First-principles data

## WTiSi4 (Amm2)
r2SCAN meta-GGA results
lattice constant a: 3.843 Å
lattice constant b: 3.374 Å
lattice constant c: 12.89 Å
density: 6.835 g/cm³
mean distance to the nearest neighbour: 2.545 Å
shortest distance from Ti to its first shell of neighbours: 2.617 Å

## La2NiSnO6 (P21/c), +1% biaxial strain in the (001) plane
DFT (PBE) results
lattice constant a: 5.712 Å
lattice constant b: 5.879 Å
lattice constant c: 9.775 Å
density: 6.827 g/cm³
mean distance to the nearest neighbour: 2.160 Å
shortest distance from O to its first shell of neighbours: 2.087 Å

## AlGa3P4 (Amm2), -1% (001) biaxial strain
DFT (PBE) results
lattice constant a: 3.857 Å
lattice constant b: 7.710 Å
lattice constant c: 11.11 Å
density: 3.621 g/cm³
mean distance to the nearest neighbour: 2.374 Å
shortest distance from Al to its first shell of neighbours: 2.372 Å

## ferroelectric TaLiO3 (R3c), -1.2% (11-20) biaxial strain
DFT (PBEsol) results
lattice constant a: 5.091 Å
lattice constant c: 13.57 Å
density: 7.642 g/cm³
mean distance to the nearest neighbour: 1.926 Å
shortest distance from O to its first shell of neighbours: 1.903 Å
longest distance from O to its first shell of neighbours: 2.280 Å
experiment: unstrained TaLiO3 (R3c): a = 5.153, c = 13.767 Å (powder XRD); unstrained TaLiO3 (trigonal, R3c): density = 7.45 g/cm³ (single crystal, 298 K)

## Cu2Te (Fm-3m)
DFT (PBE) results
lattice constant a: 6.174 Å
density: 7.187 g/cm³
mean distance to the nearest neighbour: 2.674 Å
shortest distance from Cu to its first shell of neighbours: 2.674 Å
longest distance from Cu to its first shell of neighbours: 2.674 Å
experiment: a = 6.11 Å (anti-CaF2 type); Cu2Te (hexagonal, P6/mmm): density = 7.27 g/cm³

## DyTiFe5Co6 (Imm2)
DFT (PBE) results
lattice constant a: 4.665 Å
lattice constant b: 8.440 Å
lattice constant c: 8.379 Å

## SnSi2O6 (C2)
DFT (PBE) results
lattice constant a: 9.363 Å
lattice constant b: 4.963 Å
lattice constant c: 5.765 Å
density: 3.358 g/cm³
mean distance to the nearest neighbour: 1.669 Å
β of the conventional cell: 90.75 °

## HfZrSe4, sheet, +1.5% uniaxial strain along a shortest lattice vector
DFT (PBEsol) results
lattice constant a: 3.789 Å
lattice constant b: 6.422 Å
mean distance to the nearest neighbour: 2.661 Å
height between the outermost atoms: 3.133 Å
shortest distance from Hf to its first shell of neighbours: 2.652 Å
longest distance from Hf to its first shell of neighbours: 2.670 Å

## MnV3Cu4O8 (R-3m)
PBE+U results
lattice constant a: 6.151 Å
lattice constant c: 15.37 Å

## Sn3HfO8 (Pmmm), +4.5% (010) biaxial strain
DFT (PBEsol) results
lattice constant a: 3.349 Å
lattice constant b: 6.642 Å
lattice constant c: 7.096 Å
density: 6.971 g/cm³
mean distance to the nearest neighbour: 2.099 Å
shortest distance from Sn to its first shell of neighbours: 2.052 Å

## Zr3HfO8 (Pmm2), -1% (100) biaxial strain
DFT (PBEsol) results
lattice constant a: 3.607 Å
lattice constant b: 7.084 Å
lattice constant c: 5.112 Å
density: 7.375 g/cm³
mean distance to the nearest neighbour: 2.070 Å
shortest distance from Zr to its first shell of neighbours: 2.066 Å

## WGe2SiO8 (Immm)
DFT (PBE) results
lattice constant a: 5.967 Å
lattice constant b: 6.278 Å
lattice constant c: 6.367 Å
density: 6.756 g/cm³
mean distance to the nearest neighbour: 1.876 Å
shortest distance from O to its first shell of neighbours: 1.798 Å